Calculated properties

With PBE, we obtain for the (11-20) surface plane of ordered Mg$_{0.5}$Cd$_{0.25}$Zn$_{0.25}$O [P3m1, no. 156] (5.1 Å film) a VBM depth below vacuum of 5.53 eV.
With PBE, we obtain for the (010) surface plane of CaMgF$_4$ [Cmmm, no. 65] (14.3 Å film) a VBM depth below vacuum of 8.26 eV.
Calculations on a two-dimensional crystal of Tl$_2$O [R-3m, no. 166] (4 layers) with PBEsol+D3(BJ) yield a VBM depth below vacuum of 4.50 eV.
With PBEsol, we obtain for the (110) surface of Si2N2O [Cmc21] (4.7 Å film) a VBM depth below vacuum of 6.83 eV.
With PBE, we obtain for the (110) surface plane of ZrNF [F-43m, no. 216] (5.5 Å film) a VBM depth below vacuum of 4.87 eV.
Calculations on the (010) surface of Li2PdO2 [Immm] (7.6 Å film) with AM05 yield a VBM depth below vacuum of 4.07 eV.
With PBE, we obtain for the (110) surface of BTaO4 [I41/amd] (4.4 Å film) a VBM depth below vacuum of 8.02 eV.
With PBE0@PBE, we obtain for the (010) surface plane of CaCd$_2$C$_3$N$_6$ [C2/m, no. 12] (16.0 Å film) a VBM depth below vacuum of 6.41 eV.
With RPBE, we obtain for a (0001)-oriented film of Ge$_3$N$_4$ (about 8 Å thick, with As for the outermost N) a VBM depth below vacuum of 5.21 eV.
Calculations on the (010) surface of M'-YTaO4 [P2/c] (11.1 Å film) with PBEsol yield a VBM depth below vacuum of 7.40 eV.
Calculations on a two-dimensional crystal of ordered PbSe$_{0.5}$S$_{0.5}$ with PBEsol yield a VBM depth below vacuum of 4.40 eV.
Calculations on the (11-20) surface plane of BeZn$_2$S$_2$Se [P3m1, no. 156] (5.6 Å film) with WC yield a VBM depth below vacuum of 6.02 eV.
With rVV10, we obtain for a two-dimensional crystal of SnSb$_2$Te$_4$ [R-3m, no. 166] (1 layer) a VBM depth below vacuum of 5.13 eV.
Calculations on the (11-20) surface plane of PbCdTe$_2$ [R-3m, no. 166] (8.8 Å film) with PBEsol yield a VBM depth below vacuum of 4.73 eV.
Experimentally, ZnS (phase not stated) has an ionisation energy of 7.5 eV. Calculations on the (11-20) surface plane of wurtzite ZnS (5.7 Å film) with PBE+D3(BJ) yield a VBM depth below vacuum of 6.24 eV.
Calculations on a two-dimensional crystal of V$_2$MoO$_8$ with r2SCAN (remark: doubtful) yield a VBM depth below vacuum of 8.77 eV.
Calculations on the (111) surface plane of cubic BaCl$_2$ (17.1 Å film) with r2SCAN yield a VBM depth below vacuum of 7.44 eV.
When GeSe (orthorhombic (GeS-type, Pnma)) is measured, the ionisation energy is 5.47 eV (photoemission). With HSE06@PBE, we obtain for a two-dimensional crystal of orthorhombic GeSe (2 layers) a VBM depth below vacuum of 4.80 eV.
With HSE06@PBE, we obtain for the (110) surface of β-Y2Si2O7 [C2/m] (16.3 Å film) a VBM depth below vacuum of 7.64 eV.
Calculations on a two-dimensional crystal of ordered GaSe$_{0.75}$S$_{0.25}$ [Cm, no. 8] (1 layer) with r²SCAN+D3(BJ) (remark: doubtful) yield a VBM depth below vacuum of 6.09 eV.
Calculations on a two-dimensional crystal of VReSe$_2$S$_2$ with LDA (remark: doubtful) yield a VBM depth below vacuum of 5.60 eV.
Calculations on a two-dimensional crystal of ZrSnN$_2$Cl$_2$ [C2/m, no. 12] (1 layer) with PBE+D3(BJ) yield a VBM depth below vacuum of 7.07 eV.
With LDA, we obtain for the (110) surface of Pb4SnSe5 [I4/mmm] (12.1 Å film) a VBM depth below vacuum of 4.53 eV.
With optB88-vdW, we obtain for the (11-20) surface plane of Pb$_4$SnTe$_5$ [R-3m, no. 166] (9.1 Å film) a VBM depth below vacuum of 4.77 eV.
Experimentally, SnS2 (P-3m1) has an ionisation energy of 6.44 eV (single crystal, 300 K, slight surface contamination, possible band bending, XPS). Calculations on a two-dimensional crystal of 2H-SnS$_2$ [P-3m1, no. 164] (4 layers) with r²SCAN+rVV10 yield a VBM depth below vacuum of 6.94 eV.
Calculations on a two-dimensional crystal of Bi$_2$Se$_3$ (under +1% of biaxial strain in its plane) with SCAN yield a VBM depth below vacuum of 6.25 eV.
Calculations on the (11-20) surface of GaAlPSb [P3m1] (6.1 Å film) with PBEsol yield a VBM depth below vacuum of 5.06 eV.
With PBE, we obtain for the (110) surface plane of cristobalite-like GeSe$_2$ [I-42d, no. 122] (8.2 Å film) a VBM depth below vacuum of 5.65 eV.
With HSE06@PBE, we obtain for a two-dimensional crystal of Sn$_3$Se$_5$S [R3, no. 146] (1 layer) (remark: doubtful) a VBM depth below vacuum of 6.56 eV.
With LDA, we obtain for the (001) surface plane of pyrite-type PtP$_2$ [Pa-3, no. 205] (5.7 Å film) a VBM depth below vacuum of 5.65 eV.
Calculations on the (10-10) surface plane of wurtzite InN (9.2 Å film) with LDA yield a VBM depth below vacuum of 5.46 eV.
Calculations on the (110) surface plane of fcc LaH$_3$ (11.7 Å film) with r2SCAN yield a VBM depth below vacuum of 2.86 eV.